First-principles data

triclinic Cr2Hf2C3 (P-1), Mn-on-Cr substitution, 1 of 10 replaced; PBEsol; energy of substitution 0.06 eV
TaRhCoZn (I-4m2), (100) surface, 6.0 Å film; PBEsol; surface formation energy 2.66 J m-2
orthorhombic ZrCuGa(010) surface (Pnma), 6.2 Å thick film; r2SCAN; surface formation energy 1.96 J m-2
tetragonal ScAgCr2O8 (I-4m2); r2SCAN+rVV10; calculated band gap 0.97 eV
chalcopyrite magnesium silicon arsenide, Au-on-Si substitution, 1 of 8 replaced; HSE06; calculated widest DOS gap near the Fermi level EF 1.354 eV; calculated energy gap between occupied and unoccupied states 0.000 eV; vs observed: undoped MgSiAs2 (I-42d): band gap 1.83 eV
monoclinic MgZn4Se4Te (Cm); PET-OMAD-S (machine-learned potential); B0 55 GPa
Ag3AsS4 (Pmn21), Se substituting for Ag (site 2 of 2), 1 in 12; r2SCAN; lattice constant a 7.948 Å; b-axis length 6.943 Å; lattice constant c 6.609 Å; average distance from the dopant site to its 4 nearest neighbors 2.811 Å; ΔV_atom/V_atom 0.785 %
cubic Ra2LuSbO6 (Fm-3m), neutral O self-interstitial, periodic cell with 30 atoms; PBEsol; net μ_spin per cell 2 Bohr magnetons; largest local spin magnetic moment μ_spin 1.131 Bohr magnetons
rhombohedral La2RuSi (R3m), neutral Ru self-interstitial, periodic cell with 28 atoms; HSE06 (remark: doubtful: the average over energy may be far from the value at the Fermi level itself, and can even change the other way); density of states within about 0.4 eV of the Fermi energy 0.746 states/eV per atom
cristobalite-type germanium oxide (P41212), neutral O self-interstitial, periodic cell with 24 atoms; GW (G0W0 from r2SCAN); calculated widest DOS gap near the Fermi level EF 5.526 eV; calculated energy gap between occupied and unoccupied states 5.526 eV; vs observed: undoped GeO2 (rutile, P42/mnm): band gap 4.68 eV
orthorhombic Nb3AsP2(010) surface (Fdd2), 14.3 Å thick film; PBEsol; calculated band gap 0.00 eV
orthorhombic Ti3ZnO (Cmcm), neutral Ti vacancy (site 1 of 2), 30-atom supercell, referenced to the pure elements; HSE06 (remark: doubtful: it includes the strain energy of another functional's geometry); ΔEf 2.35 eV